Simulation summary

When the F_{O} defect (4-fold site) in M'-yttrium tantalate in P2/c (1 in 16) is calculated with PBE, the total spin magnetic moment of the cell is 1 Bohr magnetons.
When the (11-20) surface of AlB2P2As in P3m1 (3.5 Å film) is calculated with PBE, the electron affinity χ is 4.11 eV.
We ran PBE on a (0001)-oriented alpha-quartz silica surface in P3221 (5.5 Å film) and found that its electron affinity χ is 4.71 eV. Measurements on SiO2 (amorphous) find an electron affinity of 0.9 eV (298 K).
We ran HSE06@PBE on a (11-20) slab of YAlO3 (yttrium orthoaluminate) in R-3c (10.5 Å film) and found that its calculated direct gap Eg,dir is 5.795 eV.
When a (101)-oriented CoNiSi4 surface in P4/mmm (12.3 Å film) is calculated with PBEsol, the γ_surf is 1.56 J/m2.
We ran PBE on the Cl_{O} defect (site 1 of 7) in Ba2Ti6O13 in C2/m (3.85% Cl) and found that its a is 15.40 Å, its length of lattice vector b is 3.967 Å, its c is 9.283 Å, its average distance from the impurity site to the 2 nearest atoms is 2.401 Å and its per-atom volume change ΔV/V0 is 3.284 %.
We ran r2SCAN on the V_{Al} (q = 0) defect (10-fold site) in RuCuAl4 in R-3m (24-atom cell) and found that its DOS near EF (about ±0.4 eV) is 0.421 states/eV per atom.
When a sheet of WSeTe in P-3m1 (2 layers) is calculated with HSE06@PBE, the calculated direct gap Eg,dir is 2.062 eV.
We ran LDA on a two-dimensional crystal of VSn3S8 in P-3m1 (1 layer) (remark: doubtful: the cell's symmetry or starting geometry may have kept it from a lower structure) and found that its DOS near EF (about ±0.2 eV) is 0.348 states/eV per atom.
We ran PBEsol on CoCuSi2 in Pmc21 and found that its a is 3.331 Å, its length of lattice vector b is 5.670 Å, its c is 5.194 Å, its mass per unit volume is 6.049 g cm⁻³, its mean NN distance is 2.283 Å and its smallest interatomic separation is 2.247 Å.
We ran HSE06@PBE on a (10-10)-oriented wurtzite zinc telluride surface (7.4 Å film) and found that its VBM depth below vacuum is 5.67 eV. In the lab, ZnTe (phase not stated) shows an ionisation energy of 5.76 eV (photothreshold).
When MnBi2Se2Te2 in P1 is calculated with rVV10, the a is 4.250 Å, the length of lattice vector b is 4.257 Å and the c is 13.54 Å.
When a (010)-oriented marcasite-type iron diphosphide surface in Pnnm (11.3 Å film) is calculated with PW91 (remark: doubtful: it includes the strain energy of another functional's geometry), the γ_surf is 1.68 J/m2.
We ran r2SCAN on Ba3CaF4Cl4 in I4mm and found that its a is 6.089 Å and its c is 14.35 Å.
We ran PBEsol on Ru2Rh in Cmcm and found that its DOS near EF (about ±0.2 eV) is 0.826 states/eV per atom.
When MgZnGa3AlO8 in R3m is calculated with BLYP (remark: doubtful: it includes the strain energy of another functional's geometry), the ΔEf is -2.29 eV atom⁻¹.
We ran HSE06 on Sc3In2GaN6 in C2/m and found that its calculated direct gap Eg,dir is 3.446 eV.
When L10 CoPd is calculated with PBEsol, the DOS near EF (about ±0.4 eV) is 1.221 states/eV per atom, the spin polarization near the Fermi level is -73.40 %, the maximum atom-resolved spin moment is 1.858 Bohr magnetons, the direction-averaged Drude plasma frequency is 6.750 eV, the intraband plasma energy for polarisation parallel to the basal plane is 6.755 eV and the c-axis unscreened plasma energy is 6.739 eV. When Co0.5Pd0.5 (alloy, Fm-3m) is measured, the ordered moment is 1.97 μB (for Co, magnetic diffuse neutron scattering).
When rock-salt lead sulfide is calculated with PBEsol, the ΔEf is -0.56 eV atom⁻¹. Measurements on PbS (Fm-3m) find a formation enthalpy of -100.4 kJ/mol (298 K).
We ran PBE on a (010)-oriented Cd3Zn2S2Se3 surface in Cm (6.2 Å film) and found that its VBM depth below vacuum is 5.77 eV.
When a neutral Mg vacancy (site 3 of 5) in Mg5ZnCdSe7 in Imm2 (28-atom cell, from the pure elements) is calculated with PBEsol, the formation energy is 4.13 eV.
When HfTiO4 in P-421m is calculated with AM05 (remark: doubtful: it includes the strain energy of another functional's geometry), the ΔEf is -3.32 eV atom⁻¹. Experiment gives HfTiO4 (orthorhombic alpha-PbO2 type, disordered, Pbcn) a formation enthalpy of -2034 kJ/mol (powder, 298 K, oxide-melt solution calorimetry with tabulated oxide enthalpies).
When ZrPtSi2 in Pmn21 is calculated with PBEsol (remark: without LO-TO splitting), the highest optical phonon frequency at Γ is 358 cm-1.
When the (100) surface of YCu2 in Imma (4.2 Å film) is calculated with PBEsol, the mean NN distance is 2.547 Å, the distance between the top and bottom atomic planes of the slab is 2.080 Å and the smallest interatomic separation is 2.428 Å.